Computed values

r2SCAN meta-GGA gives trigonal CaMg2S3 (calcium magnesium sulfide) (space group P-3m1, trigonal) a lowest zone-center optical phonon frequency (negative if imaginary) of 129.8 1/cm, an isotropic average of the lattice thermal conductivity tensor at 300 K of 8.595 W/m-K, a lattice thermal conductivity κ⊥ (normal to c) at 300 K of 8.384 W/m-K, a c-axis lattice thermal conductivity at 300 K of 9.016 W/m-K and an average κL at 300 K (isotopically pure) of 8.902 W/m-K. PET-OMat-S (machine-learned potential) predicts that tetragonal B2CTe (space group I-42d, tetragonal) has an arithmetic mean of the Voigt and Reuss shear moduli of 127.1 GPa, a modulus of elasticity (Hill average) of 302.8 GPa, an elastic modulus C11 of 322.7 GPa, an elastic modulus C12 of 51.42 GPa, an elastic modulus C13 of 106.2 GPa and an elastic modulus C33 of 300.2 GPa. SOGGA predicts that KTlPb2Br6 (space group R3) has a heat of formation of -1.13 eV atom⁻¹. r2SCAN meta-GGA gives TlSe-type InGaTe2 (space group I4/mcm) (-2% biaxial strain in the (110) plane) an elastic strain energy of 4.704 meV atom⁻¹ and an average in-plane stress (tensile positive) of -1.256 GPa. PBEsol on HSE06 bands + spin-orbit coupling predicts that chalcopyrite BeSiAs2 has a one-third of the trace of the electron mobility tensor at 300 K of 512.3 cm²/(V s), an in-plane (basal) electron mobility at 300 K of 490.1 cm²/(V s), an electron mobility (∥ c, 300 K) of 556.7 cm²/(V s), a p-type carrier mobility at 300 K (orientational average) of 645.4 cm²/(V s), a μh,ab (300 K) of 660.4 cm²/(V s) and a μh,c (300 K) of 615.4 cm²/(V s). HSE06 hybrid DFT gives monoclinic Mg2ScPd2 intermetallic (space group C2/m, monoclinic) (uniaxial strain ∥ [001]: +1.6%) an elastic strain energy of 0.077 meV atom⁻¹ and a uniaxial tensile stress (negative in compression) of -0.537 GPa. HISS gives trigonal Al2Tl2SSe3 (space group P3m1, trigonal) ((0001)-plane biaxial strain: -3%) a computed Eg of 0.41 eV. HSE06 hybrid DFT gives TiP-type zirconium monoarsenide (external pressure of 10 GPa) a volume per atom of 18.9 A^3/atom. In the lab, ZrAs (P63/mmc) at ambient pressure shows a volume of 20.16 Å³/atom (diffraction). GGA-PBEsol predicts that InB3N4 (space group P-43m) (+1% biaxial strain in the (111) plane) has a volume per atom of 8.1 A^3/atom. r2SCAN meta-GGA predicts that Lu2PdAg (space group P4/mmm) (on the lattice of Sc2PdAg) (remark: without LO-TO splitting) has a top zone-centre optical mode of 150 1/cm. r2SCAN+D3(BJ)-ATM gives Hg2AsI2 (space group P-1) a me* of 0.45 mₑ. SevenNet-l3i5 (machine-learned potential) gives orthorhombic BaSrCu2Sb2 (barium strontium copper antimonide) (space group Imm2, orthorhombic) a volume per atom of 28.0 A^3/atom.